First-principles data

## PtGeS (R3, #146)
PBEsol, harmonic results
PBEsol frequency of the lowest zone-center optical mode (imaginary given as negative): 108 cm⁻¹
highest zone-centre vibrational frequency in PBEsol neglecting LO–TO splitting: 358 cm⁻¹
lowest cell-doubling zone-boundary phonon frequency from PBEsol (imaginary frequencies given as negative): 70 cm⁻¹
PBEsol minimum phonon frequency ω$_{min}$ (negative if imaginary, otherwise set to 0): 0 cm⁻¹
highest phonon frequency calculated with PBEsol: 364 cm⁻¹
centroid of the PBEsol phonon density of states: 221 cm⁻¹

## lead aluminum tantalum oxide Pb$_2$AlTaO$_6$ (Fm$\bar{3}$m, #225)
PBEsol, harmonic results
PBEsol frequency of the lowest zone-center optical mode (imaginary given as negative): 31 cm⁻¹
highest zone-centre vibrational frequency in PBEsol neglecting LO–TO splitting: 822 cm⁻¹
lowest cell-doubling zone-boundary phonon frequency from PBEsol (imaginary frequencies given as negative): 31 cm⁻¹
PBEsol minimum phonon frequency ω$_{min}$ (negative if imaginary, otherwise set to 0): 0 cm⁻¹
highest phonon frequency calculated with PBEsol: 822 cm⁻¹
centroid of the PBEsol phonon density of states: 305 cm⁻¹

## sodium lanthanum sulfide (P6$_3$mc, #186)
PBEsol, harmonic results
PBEsol frequency of the lowest zone-center optical mode (imaginary given as negative): 23 cm⁻¹
highest zone-centre vibrational frequency in PBEsol neglecting LO–TO splitting: 276 cm⁻¹
lowest cell-doubling zone-boundary phonon frequency from PBEsol (imaginary frequencies given as negative): 16 cm⁻¹
PBEsol minimum phonon frequency ω$_{min}$ (negative if imaginary, otherwise set to 0): 0 cm⁻¹
highest phonon frequency calculated with PBEsol: 292 cm⁻¹
centroid of the PBEsol phonon density of states: 157 cm⁻¹

## strontium gold thorium oxide SrAu$_2$ThO$_4$ (C2/m, #12), element: Th
PBEsol, harmonic results
PBEsol frequency of the lowest zone-center optical mode (imaginary given as negative): 55 cm⁻¹
highest zone-centre vibrational frequency in PBEsol neglecting LO–TO splitting: 654 cm⁻¹
lowest cell-doubling zone-boundary phonon frequency from PBEsol (imaginary frequencies given as negative): 7 cm⁻¹
PBEsol minimum phonon frequency ω$_{min}$ (negative if imaginary, otherwise set to 0): 0 cm⁻¹
highest phonon frequency calculated with PBEsol: 667 cm⁻¹
centroid of the PBEsol phonon density of states: 255 cm⁻¹

## potassium thioarsenate (I$\bar{4}$3m, #217)
PBEsol, harmonic results
PBEsol frequency of the lowest zone-center optical mode (imaginary given as negative): 65 cm⁻¹
highest zone-centre vibrational frequency in PBEsol neglecting LO–TO splitting: 378 cm⁻¹
lowest cell-doubling zone-boundary phonon frequency from PBEsol (imaginary frequencies given as negative): -42 cm⁻¹
PBEsol minimum phonon frequency ω$_{min}$ (negative if imaginary, otherwise set to 0): -42 cm⁻¹
highest phonon frequency calculated with PBEsol: 400 cm⁻¹

## Y3ScO6 (R-3)
PBEsol, harmonic results
PBEsol frequency of the lowest zone-center optical mode (imaginary given as negative): 105 cm⁻¹
highest zone-centre vibrational frequency in PBEsol neglecting LO–TO splitting: 627 cm⁻¹
lowest cell-doubling zone-boundary phonon frequency from PBEsol (imaginary frequencies given as negative): 78 cm⁻¹
PBEsol minimum phonon frequency ω$_{min}$ (negative if imaginary, otherwise set to 0): 0 cm⁻¹
highest phonon frequency calculated with PBEsol: 649 cm⁻¹
centroid of the PBEsol phonon density of states: 330 cm⁻¹

## copper germanium selenide (I$\bar{4}$m2, #119)
PBEsol, harmonic results
PBEsol frequency of the lowest zone-center optical mode (imaginary given as negative): 39 cm⁻¹
highest zone-centre vibrational frequency in PBEsol neglecting LO–TO splitting: 233 cm⁻¹
lowest cell-doubling zone-boundary phonon frequency from PBEsol (imaginary frequencies given as negative): 30 cm⁻¹
highest phonon frequency calculated with PBEsol: 233 cm⁻¹

## thorium oxyfluoride (I4$_1$/amd, #141)
PBEsol, harmonic results
PBEsol frequency of the lowest zone-center optical mode (imaginary given as negative): 23 cm⁻¹
highest zone-centre vibrational frequency in PBEsol neglecting LO–TO splitting: 585 cm⁻¹
lowest cell-doubling zone-boundary phonon frequency from PBEsol (imaginary frequencies given as negative): -33 cm⁻¹
PBEsol minimum phonon frequency ω$_{min}$ (negative if imaginary, otherwise set to 0): -33 cm⁻¹
highest phonon frequency calculated with PBEsol: 585 cm⁻¹

## rubidium potassium sodium antimonide RbKNaSb (F$\bar{4}$3m, #216), element: Na
PBEsol, harmonic results
PBEsol frequency of the lowest zone-center optical mode (imaginary given as negative): 65 cm⁻¹
highest zone-centre vibrational frequency in PBEsol neglecting LO–TO splitting: 128 cm⁻¹
lowest cell-doubling zone-boundary phonon frequency from PBEsol (imaginary frequencies given as negative): 32 cm⁻¹
PBEsol minimum phonon frequency ω$_{min}$ (negative if imaginary, otherwise set to 0): 0 cm⁻¹
highest phonon frequency calculated with PBEsol: 150 cm⁻¹
centroid of the PBEsol phonon density of states: 88 cm⁻¹

## intermetallic Sr$_2$Sn (Fm$\bar{3}$m, #225)
PBEsol, harmonic results
PBEsol frequency of the lowest zone-center optical mode (imaginary given as negative): 107 cm⁻¹
highest zone-centre vibrational frequency in PBEsol neglecting LO–TO splitting: 112 cm⁻¹
lowest cell-doubling zone-boundary phonon frequency from PBEsol (imaginary frequencies given as negative): 49 cm⁻¹
PBEsol minimum phonon frequency ω$_{min}$ (negative if imaginary, otherwise set to 0): 0 cm⁻¹
highest phonon frequency calculated with PBEsol: 138 cm⁻¹
centroid of the PBEsol phonon density of states: 90 cm⁻¹

## rubidium nickel oxide Rb$_2$Ni$_3$O$_4$ (R$\bar{3}$m, #166), element: Ni
PBEsol, harmonic results
PBEsol frequency of the lowest zone-center optical mode (imaginary given as negative): 74 cm⁻¹
highest zone-centre vibrational frequency in PBEsol neglecting LO–TO splitting: 643 cm⁻¹
lowest cell-doubling zone-boundary phonon frequency from PBEsol (imaginary frequencies given as negative): 28 cm⁻¹
PBEsol minimum phonon frequency ω$_{min}$ (negative if imaginary, otherwise set to 0): 0 cm⁻¹
highest phonon frequency calculated with PBEsol: 643 cm⁻¹
centroid of the PBEsol phonon density of states: 302 cm⁻¹

## sodium calcium yttrium fluoride NaCaYF$_6$ (P3, #143)
PBEsol, harmonic results
PBEsol frequency of the lowest zone-center optical mode (imaginary given as negative): 76 cm⁻¹
highest zone-centre vibrational frequency in PBEsol neglecting LO–TO splitting: 424 cm⁻¹
lowest cell-doubling zone-boundary phonon frequency from PBEsol (imaginary frequencies given as negative): 77 cm⁻¹
PBEsol minimum phonon frequency ω$_{min}$ (negative if imaginary, otherwise set to 0): 0 cm⁻¹
highest phonon frequency calculated with PBEsol: 465 cm⁻¹
centroid of the PBEsol phonon density of states: 254 cm⁻¹

## cesium potassium cadmium phosphide CsK$_2$Cd$_3$P$_3$ (P$\bar{6}$2m, #189), element: K
PBEsol, harmonic results
PBEsol frequency of the lowest zone-center optical mode (imaginary given as negative): 60 cm⁻¹
highest zone-centre vibrational frequency in PBEsol neglecting LO–TO splitting: 334 cm⁻¹
lowest cell-doubling zone-boundary phonon frequency from PBEsol (imaginary frequencies given as negative): 24 cm⁻¹
PBEsol minimum phonon frequency ω$_{min}$ (negative if imaginary, otherwise set to 0): 0 cm⁻¹
highest phonon frequency calculated with PBEsol: 334 cm⁻¹
centroid of the PBEsol phonon density of states: 132 cm⁻¹

## AlCmO3 (R-3c)
PBEsol, harmonic results
PBEsol frequency of the lowest zone-center optical mode (imaginary given as negative): 38 cm⁻¹
highest zone-centre vibrational frequency in PBEsol neglecting LO–TO splitting: 744 cm⁻¹
lowest cell-doubling zone-boundary phonon frequency from PBEsol (imaginary frequencies given as negative): 51 cm⁻¹
PBEsol minimum phonon frequency ω$_{min}$ (negative if imaginary, otherwise set to 0): 0 cm⁻¹
highest phonon frequency calculated with PBEsol: 746 cm⁻¹
centroid of the PBEsol phonon density of states: 365 cm⁻¹

## intermetallic LaAu$_2$ (P6/mmm, #191)
PBEsol, harmonic results
PBEsol frequency of the lowest zone-center optical mode (imaginary given as negative): 57 cm⁻¹
highest zone-centre vibrational frequency in PBEsol neglecting LO–TO splitting: 134 cm⁻¹
lowest cell-doubling zone-boundary phonon frequency from PBEsol (imaginary frequencies given as negative): -25 cm⁻¹
PBEsol minimum phonon frequency ω$_{min}$ (negative if imaginary, otherwise set to 0): -25 cm⁻¹
highest phonon frequency calculated with PBEsol: 156 cm⁻¹

## In2Bi (R-3m)
PBEsol, harmonic results
PBEsol frequency of the lowest zone-center optical mode (imaginary given as negative): 19 cm⁻¹
highest zone-centre vibrational frequency in PBEsol neglecting LO–TO splitting: 136 cm⁻¹
lowest cell-doubling zone-boundary phonon frequency from PBEsol (imaginary frequencies given as negative): -7 cm⁻¹
PBEsol minimum phonon frequency ω$_{min}$ (negative if imaginary, otherwise set to 0): -7 cm⁻¹
highest phonon frequency calculated with PBEsol: 140 cm⁻¹

## lutetium rhodium germanide LuRhGe (P$\bar{6}$2m, #189)
PBEsol, harmonic results
PBEsol frequency of the lowest zone-center optical mode (imaginary given as negative): 63 cm⁻¹
highest zone-centre vibrational frequency in PBEsol neglecting LO–TO splitting: 234 cm⁻¹
lowest cell-doubling zone-boundary phonon frequency from PBEsol (imaginary frequencies given as negative): 26 cm⁻¹
PBEsol minimum phonon frequency ω$_{min}$ (negative if imaginary, otherwise set to 0): 0 cm⁻¹
highest phonon frequency calculated with PBEsol: 258 cm⁻¹
centroid of the PBEsol phonon density of states: 148 cm⁻¹

## low-pressure magnesium boron nitride
PBEsol, harmonic results
PBEsol frequency of the lowest zone-center optical mode (imaginary given as negative): 48 cm⁻¹
highest zone-centre vibrational frequency in PBEsol neglecting LO–TO splitting: 1810 cm⁻¹
lowest cell-doubling zone-boundary phonon frequency from PBEsol (imaginary frequencies given as negative): 31 cm⁻¹
PBEsol minimum phonon frequency ω$_{min}$ (negative if imaginary, otherwise set to 0): -64 cm⁻¹
highest phonon frequency calculated with PBEsol: 1810 cm⁻¹

## cesium platinum selenide Cs$_2$Pt$_3$Se$_4$ (Fmmm, #69), element: Cs
PBEsol, harmonic results
PBEsol frequency of the lowest zone-center optical mode (imaginary given as negative): 44 cm⁻¹
highest zone-centre vibrational frequency in PBEsol neglecting LO–TO splitting: 238 cm⁻¹
lowest cell-doubling zone-boundary phonon frequency from PBEsol (imaginary frequencies given as negative): 13 cm⁻¹
PBEsol minimum phonon frequency ω$_{min}$ (negative if imaginary, otherwise set to 0): 0 cm⁻¹
highest phonon frequency calculated with PBEsol: 238 cm⁻¹
centroid of the PBEsol phonon density of states: 121 cm⁻¹

## LiBO2 (P21/c)
PBEsol, harmonic results
PBEsol frequency of the lowest zone-center optical mode (imaginary given as negative): 95 cm⁻¹
highest zone-centre vibrational frequency in PBEsol neglecting LO–TO splitting: 1467 cm⁻¹
lowest cell-doubling zone-boundary phonon frequency from PBEsol (imaginary frequencies given as negative): 43 cm⁻¹
PBEsol minimum phonon frequency ω$_{min}$ (negative if imaginary, otherwise set to 0): 0 cm⁻¹
highest phonon frequency calculated with PBEsol: 1566 cm⁻¹
centroid of the PBEsol phonon density of states: 583 cm⁻¹

## Na2CdH4 (Fddd)
PBEsol, harmonic results
PBEsol frequency of the lowest zone-center optical mode (imaginary given as negative): 49 cm⁻¹
highest zone-centre vibrational frequency in PBEsol neglecting LO–TO splitting: 1445 cm⁻¹
lowest cell-doubling zone-boundary phonon frequency from PBEsol (imaginary frequencies given as negative): 34 cm⁻¹
PBEsol minimum phonon frequency ω$_{min}$ (negative if imaginary, otherwise set to 0): 0 cm⁻¹
highest phonon frequency calculated with PBEsol: 1445 cm⁻¹
centroid of the PBEsol phonon density of states: 533 cm⁻¹

## intermetallic PmPd$_6$Bi (Fm$\bar{3}$m, #225)
PBEsol, harmonic results
PBEsol frequency of the lowest zone-center optical mode (imaginary given as negative): 53 cm⁻¹
highest zone-centre vibrational frequency in PBEsol neglecting LO–TO splitting: 180 cm⁻¹
lowest cell-doubling zone-boundary phonon frequency from PBEsol (imaginary frequencies given as negative): 51 cm⁻¹
PBEsol minimum phonon frequency ω$_{min}$ (negative if imaginary, otherwise set to 0): 0 cm⁻¹
highest phonon frequency calculated with PBEsol: 180 cm⁻¹
centroid of the PBEsol phonon density of states: 112 cm⁻¹

## cesium potassium telluride CsKTe$_3$ (Cmc2$_1$, #36)
PBEsol, harmonic results
PBEsol frequency of the lowest zone-center optical mode (imaginary given as negative): 32 cm⁻¹
highest zone-centre vibrational frequency in PBEsol neglecting LO–TO splitting: 145 cm⁻¹
lowest cell-doubling zone-boundary phonon frequency from PBEsol (imaginary frequencies given as negative): 22 cm⁻¹
PBEsol minimum phonon frequency ω$_{min}$ (negative if imaginary, otherwise set to 0): 0 cm⁻¹
highest phonon frequency calculated with PBEsol: 148 cm⁻¹
centroid of the PBEsol phonon density of states: 74 cm⁻¹

## intermetallic Sc$_5$Sn$_3$ (P6$_3$/mcm, #193)
PBEsol, harmonic results
PBEsol frequency of the lowest zone-center optical mode (imaginary given as negative): 56 cm⁻¹
highest zone-centre vibrational frequency in PBEsol neglecting LO–TO splitting: 284 cm⁻¹
lowest cell-doubling zone-boundary phonon frequency from PBEsol (imaginary frequencies given as negative): 57 cm⁻¹
PBEsol minimum phonon frequency ω$_{min}$ (negative if imaginary, otherwise set to 0): 0 cm⁻¹
highest phonon frequency calculated with PBEsol: 284 cm⁻¹
centroid of the PBEsol phonon density of states: 160 cm⁻¹

## intermetallic ZrMnRh$_2$ (Fm$\bar{3}$m, #225)
PBEsol, harmonic results
PBEsol frequency of the lowest zone-center optical mode (imaginary given as negative): 164 cm⁻¹
highest zone-centre vibrational frequency in PBEsol neglecting LO–TO splitting: 210 cm⁻¹
lowest cell-doubling zone-boundary phonon frequency from PBEsol (imaginary frequencies given as negative): 92 cm⁻¹
PBEsol minimum phonon frequency ω$_{min}$ (negative if imaginary, otherwise set to 0): 0 cm⁻¹
highest phonon frequency calculated with PBEsol: 252 cm⁻¹
centroid of the PBEsol phonon density of states: 163 cm⁻¹

## Na$_2$(NO$_2$)(NO$_3$) (P1, #1)
PBEsol, harmonic results
PBEsol frequency of the lowest zone-center optical mode (imaginary given as negative): 60 cm⁻¹
highest zone-centre vibrational frequency in PBEsol neglecting LO–TO splitting: 1413 cm⁻¹
lowest cell-doubling zone-boundary phonon frequency from PBEsol (imaginary frequencies given as negative): 9 cm⁻¹
highest phonon frequency calculated with PBEsol: 1461 cm⁻¹

## sodium calcium chloride NaCaCl$_3$ (Imm2, #44)
PBEsol, harmonic results
PBEsol frequency of the lowest zone-center optical mode (imaginary given as negative): 75 cm⁻¹
highest zone-centre vibrational frequency in PBEsol neglecting LO–TO splitting: 246 cm⁻¹
lowest cell-doubling zone-boundary phonon frequency from PBEsol (imaginary frequencies given as negative): 22 cm⁻¹
PBEsol minimum phonon frequency ω$_{min}$ (negative if imaginary, otherwise set to 0): 0 cm⁻¹
highest phonon frequency calculated with PBEsol: 302 cm⁻¹
centroid of the PBEsol phonon density of states: 149 cm⁻¹

## AgMo6Se8 (R-3), element: Ag
PBEsol, harmonic results
PBEsol frequency of the lowest zone-center optical mode (imaginary given as negative): 12 cm⁻¹
highest zone-centre vibrational frequency in PBEsol neglecting LO–TO splitting: 320 cm⁻¹
lowest cell-doubling zone-boundary phonon frequency from PBEsol (imaginary frequencies given as negative): -16 cm⁻¹
highest phonon frequency calculated with PBEsol: 323 cm⁻¹

## magnesium manganese aluminum hydride MgMnAlH$_6$ (F$\bar{4}$3m, #216)
PBEsol, harmonic results
PBEsol frequency of the lowest zone-center optical mode (imaginary given as negative): 181 cm⁻¹
highest zone-centre vibrational frequency in PBEsol neglecting LO–TO splitting: 1948 cm⁻¹
lowest cell-doubling zone-boundary phonon frequency from PBEsol (imaginary frequencies given as negative): 134 cm⁻¹
PBEsol minimum phonon frequency ω$_{min}$ (negative if imaginary, otherwise set to 0): 0 cm⁻¹
highest phonon frequency calculated with PBEsol: 1980 cm⁻¹
centroid of the PBEsol phonon density of states: 807 cm⁻¹

## Lu$_2$ThO$_4$F$_2$ (P$\bar{3}$m1, #164), element: Th
PBEsol, harmonic results
PBEsol frequency of the lowest zone-center optical mode (imaginary given as negative): 72 cm⁻¹
highest zone-centre vibrational frequency in PBEsol neglecting LO–TO splitting: 563 cm⁻¹
lowest cell-doubling zone-boundary phonon frequency from PBEsol (imaginary frequencies given as negative): 41 cm⁻¹
PBEsol minimum phonon frequency ω$_{min}$ (negative if imaginary, otherwise set to 0): 0 cm⁻¹
highest phonon frequency calculated with PBEsol: 601 cm⁻¹
centroid of the PBEsol phonon density of states: 288 cm⁻¹

## sodium tungsten oxide Na$_4$WO$_5$ (I4, #79)
PBEsol, harmonic results
PBEsol frequency of the lowest zone-center optical mode (imaginary given as negative): 142 cm⁻¹
highest zone-centre vibrational frequency in PBEsol neglecting LO–TO splitting: 803 cm⁻¹
lowest cell-doubling zone-boundary phonon frequency from PBEsol (imaginary frequencies given as negative): 60 cm⁻¹
highest phonon frequency calculated with PBEsol: 834 cm⁻¹
centroid of the PBEsol phonon density of states: 312 cm⁻¹
ratio of upper to lower edge frequency of the lowest phonon band gap (PBEsol, 1 if no gap): 1.06

## barium magnesium molybdenum oxide Ba$_2$MgMoO$_6$ (Fm$\bar{3}$m, #225)
PBEsol, harmonic results
PBEsol frequency of the lowest zone-center optical mode (imaginary given as negative): 116 cm⁻¹
highest zone-centre vibrational frequency in PBEsol neglecting LO–TO splitting: 776 cm⁻¹
lowest cell-doubling zone-boundary phonon frequency from PBEsol (imaginary frequencies given as negative): 83 cm⁻¹
PBEsol minimum phonon frequency ω$_{min}$ (negative if imaginary, otherwise set to 0): 0 cm⁻¹
highest phonon frequency calculated with PBEsol: 776 cm⁻¹
centroid of the PBEsol phonon density of states: 317 cm⁻¹
measured: highest zone-centre phonon 779 cm⁻¹ (powder, Raman)